Calculated properties

Crystal & Space group & Case & Method & Remark & Result & lab value \\
\hline
SrLaPSe & R3m & - & PBEsol & - & lattice constant a 4.308 Å; lattice constant c 21.22 Å & - \\
Hg3Zn5Te8 & Cm & - & r2SCAN & - & lattice constant a 15.38 Å; lattice constant b 8.886 Å; lattice constant c 7.703 Å & - \\
Li₂InGaS₄ & I4̄ & - & r2SCAN & - & lattice constant a 5.640 Å; lattice constant c 10.76 Å & - \\
Mg₃Cd₄S₆Se & Cm & Cl incorporated on the S sublattice (site 2 of 6), 1 in 12 & r2SCAN & - & lattice constant a 13.78 Å; lattice constant b 4.158 Å; lattice constant c 12.37 Å; mean distance from the doped site to its 4 nearest neighbours 2.715 Å; change in volume per atom 2.350 % & - \\
Y₂AuAg₃ & P4mm & Ca incorporated on the Y sublattice (next to 6 Ag and 4 Au), 1 in 8 & r2SCAN & - & lattice constant a 3.729 Å; lattice constant c 9.137 Å; mean distance from the doped site to its 10 nearest neighbours 3.065 Å; change in volume per atom 0.257 % & - \\
Sn₇GeSi₆ & R3m & Pb incorporated on the Sn sublattice (site 6 of 7), 1 in 21 & r2SCAN & - & lattice constant a 4.250 Å; lattice constant c 73.83 Å; mean distance from the doped site to its 4 nearest neighbours 2.752 Å; change in volume per atom 0.309 % & - \\
MoRu6Co3 & P3m1 & Ir substituting for Co (next to 9 Co and 3 Mo), 11.1% Ir & PBEsol & - & lattice constant a 2.669 Å; lattice constant c 20.82 Å; mean distance from the doped site to its 12 nearest neighbours 2.624 Å; change in volume per atom 0.813 % & - \\
Na₂PdS₂ & Cmc2₁ & Pb incorporated on the Na sublattice (7-fold site), 1 in 12 & r2SCAN & - & lattice constant a 3.572 Å; lattice constant b 10.35 Å; lattice constant c 11.01 Å; mean distance from the doped site to its 7 nearest neighbours 2.985 Å; change in volume per atom 2.042 % & - \\
Cd2HgSeTe2 & Cmc21 & Cl substituting for Se, 1 in 6 & r2SCAN & - & lattice constant a 13.67 Å; lattice constant b 7.942 Å; lattice constant c 7.472 Å; mean distance from the doped site to its 4 nearest neighbours 3.035 Å; change in volume per atom 1.898 % & - \\
L10 PtMn & - & Al incorporated on the Pt sublattice, 1 in 16 & PBEsol & doubtful: the run may have ended in a false, metastable or unconverged electronic or spin state & lattice constant a 2.720 Å; lattice constant c 3.740 Å; mean distance from the doped site to its 12 nearest neighbours 2.693 Å; change in volume per atom -0.395 % & - \\
HfWCr4 & F-43m & - & r2SCAN & - & lattice constant a 6.904 Å & - \\
fergusonite LuTaO₄ & C2/c & Mn incorporated on the Ta sublattice, 1 in 4 & r2SCAN & - & lattice constant a 6.935 Å; lattice constant b 10.86 Å; lattice constant c 4.982 Å; mean distance from the doped site to its 4 nearest neighbours 1.727 Å; change in volume per atom -1.196 % & - \\
orthorhombic LaGaO₃ & - & Se incorporated on the Ga sublattice, 1 in 8 & HSE06 & - & lattice constant a 5.595 Å; lattice constant b 7.803 Å; lattice constant c 5.572 Å; mean distance from the doped site to its 6 nearest neighbours 2.134 Å; change in volume per atom 3.088 % & - \\
Co₄B₆O₁₃ & I4̄3m & - & r2SCAN & not the ground state & lattice constant a 7.466 Å & a = 7.482 Å (diffraction) \\
Hf₃Mn₂Ir & P4/mmm & Mo incorporated on the Hf sublattice (next to 6 Hf and 8 Mn), 8.33% Mo & r2SCAN & - & lattice constant a 3.160 Å; lattice constant c 9.524 Å; mean distance from the doped site to its 14 nearest neighbours 2.865 Å; change in volume per atom -1.891 % & - \\
Li₈N₂Te & I4₁md & Cl incorporated on the Te sublattice, 1 in 4 & r2SCAN & - & lattice constant a 7.149 Å; lattice constant c 10.31 Å; change in volume per atom 0.730 % & - \\
CdHgS2 & Pna21 & Zn substituting for Hg, 1 in 8 & r2SCAN & - & lattice constant a 7.194 Å; lattice constant b 8.295 Å; lattice constant c 6.773 Å; mean distance from the doped site to its 4 nearest neighbours 2.360 Å; change in volume per atom -1.781 % & - \\
Y₃Ir₂AgIn₃ & P31m & Zn incorporated on the Ir sublattice, 1 in 6 & r2SCAN & - & lattice constant a 7.743 Å; lattice constant c 3.796 Å; mean distance from the doped site to its 9 nearest neighbours 3.033 Å; change in volume per atom 0.675 % & - \\
delafossite PdCoO₂ & R3̄m & W incorporated on the Co sublattice, 14.3% W & r2SCAN & - & lattice constant a 2.852 Å; lattice constant c 18.14 Å; mean distance from the doped site to its 6 nearest neighbours 1.968 Å; change in volume per atom 4.074 % & - \\
Mg2SiO4 & Fd-3m & Cd substituting for Mg, 1 in 16 & HSE06 & - & lattice constant a 8.105 Å; mean distance from the doped site to its 6 nearest neighbours 2.212 Å; change in volume per atom 1.688 % & - \\
Rb₂SeF₄Br₂ & I4/mmm & - & r2SCAN & - & lattice constant a 7.191 Å; lattice constant c 9.037 Å & - \\
GdPt2Si2 & P4/nmm & Co substituting for Pt (5-fold site), 12.5% Co & PBEsol & - & lattice constant a 4.118 Å; lattice constant c 9.789 Å; mean distance from the doped site to its 5 nearest neighbours 2.226 Å; change in volume per atom -2.595 % & - \\
Ta₅MoIr₆ & Cm & middle pair & r2SCAN & - & lattice constant a 9.655 Å; lattice constant b 5.675 Å; lattice constant c 13.73 Å; shortest distance between the two Mo atoms 3.860 Å & - \\
Sc2VAlO6 & R3 & N substituting for O (site 2 of 2), 16.7% N & HSE06 & - & lattice constant a 5.140 Å; lattice constant c 13.57 Å; mean distance from the doped site to its 4 nearest neighbours 2.054 Å; change in volume per atom -0.118 % & - \\